Calculated properties

## Fe2CuAl3 in P4/mmm, +0.75% uniaxial strain along [110]
DFT (PBEsol) results
net spin moment: 0.06 μB/atom

## K3CrMo2O6 in C2/m
OFR2 results
remark: not the ground state
net spin moment: 0.25 μB/atom

## Ca2LaRuO6 in P-1
B3PW91 results
remark: not the ground state
net spin moment: 0.30 μB/atom

## cubic AuFe₄Zr in F4̄3m, biaxial ε∥ = -0.5%, (001) plane
HSE06 hybrid DFT results
net spin moment: 1.69 μB/atom

## D019 SnFe₃
r2SCAN+SOC results
net spin moment: 1.99 μB/atom
measured: net moment = 1.7 μB/atom (at 2 K, by SQUID magnetometry, on a single crystal)

## monoclinic MnTe₅ in P2/m
DFT (PBEsol) results
net spin moment: 0.00 μB/atom

## hexagonal NiCo₃Mo₂ in P6̄m2
AM05 results
net spin moment: 0.54 μB/atom

## hexagonal MnCoGe in P63/mmc, +1.6% biaxial strain in the (10-10) plane
r2SCAN meta-GGA results
net spin moment: 1.46 μB/atom
measured: unstrained MnCoGe (Ni2In type, P63/mmc): saturation moment per atom = 0.92 μB (approximate)

## orthorhombic V₂Ni₂ZnO₈ in Cmce
LDA+U results
net spin moment: 0.31 μB/atom

## VZrCrRu in P4mm, on the lattice of TaZrCrRu
r2SCAN meta-GGA results
remark: doubtful
net spin moment: 0.18 μB/atom

## tetragonal Pt₃PdNi₄ in I4/mmm
r2SCAN+rVV10 results
net spin moment: 0.63 μB/atom

## trigonal Mn₂HfO₆ in P3̄1m
DD-RSH-CAM results
remark: not the ground state
net spin moment: 0.67 μB/atom

## MnPd2Ga in Fm-3m
HSE06 hybrid DFT results
net spin moment: 1.15 μB/atom

## tetragonal GaAlMn₂LaC in P4mm
DFT (PBEsol) results
net spin moment: 0.24 μB/atom

## orthorhombic InCo₃Mg₂ in Cmmm
PBEsol+SOC results
net spin moment: 0.12 μB/atom

## tetragonal Al₆Co₄NbTa in I4/mmm, using the TaNbRh₄Al₆ cell parameters
PBEsol+SOC results
net spin moment: 0.07 μB/atom

## tetragonal Fe₂As in P4/nmm
N12 results
remark: doubtful: it relaxed to a cell whose proportions differ from the given one's by over 8%
net spin moment: 0.94 μB/atom

## hexagonal Co₃N, under uniaxial strain of +1.5% in the [0001] direction, other dimensions fixed
DFT (PBEsol) results
net spin moment: 0.64 μB/atom

## DyAg3Ga2 in P6/mmm
r2SCAN meta-GGA results
net spin moment: 0.79 μB/atom

## rhombohedral CrPrO₃ in R3̄c
DFT (PBEsol) results
net spin moment: 1.00 μB/atom

## tetragonal MnPt in P4/mmm, biaxial ε∥ = +2.25%, (110) plane
r2SCAN meta-GGA results
net spin moment: 0.00 μB/atom

## Mn3Ir in Pm-3m
optB88-vdW results
remark: doubtful
net spin moment: 0.17 μB/atom

## orthorhombic In₂TiY₂ in Immm
r2SCAN meta-GGA results
remark: doubtful: two programs disagree under PBEsol
net spin moment: 0.44 μB/atom

## Heusler InPd₂Gd, biaxial ε∥ = +1%, (001) plane
PBEsol+U+SOC results
net spin moment: 1.80 μB/atom

## NiPt3 in R-3m
HSE06 hybrid DFT results
remark: doubtful
net spin moment: 0.57 μB/atom

## trigonal V₂SSe₂Te in P3m1
r2SCAN+rVV10+SOC results
net spin moment: 0.40 μB/atom

## rhombohedral FeLaO₃, under uniaxial strain of -3% in the [0001] direction, other dimensions fixed
HSE12 results
net spin moment: 1.00 μB/atom
measured: unstrained FeLaO3 (orthorhombic perovskite, Pnma): saturation moment per atom = 0.0088 μB (single crystal, in a saturating field, weak ferromagnetic moment of canted antiferromagnet)

## cubic Co₃Cr in Pm3̄m, using the CrPd₃ cell parameters
DFT (PBEsol) results
net spin moment: 0.99 μB/atom

## VCu3 in I4/mmm, on the lattice of VNi3
r2SCAN meta-GGA results
net spin moment: 0.49 μB/atom

## trigonal Pd₂LaEuSb₂ in P3̄m1
HSE06 hybrid DFT results
net spin moment: 1.16 μB/atom

## tetragonal AgRuCo in I4mm
BEEF-vdW results
net spin moment: 0.44 μB/atom

## tetragonal NiPtCo₂ in I4/mmm, ε_biax = -3% in the (100) plane, all other strains zero
r2SCAN meta-GGA results
net spin moment: 1.23 μB/atom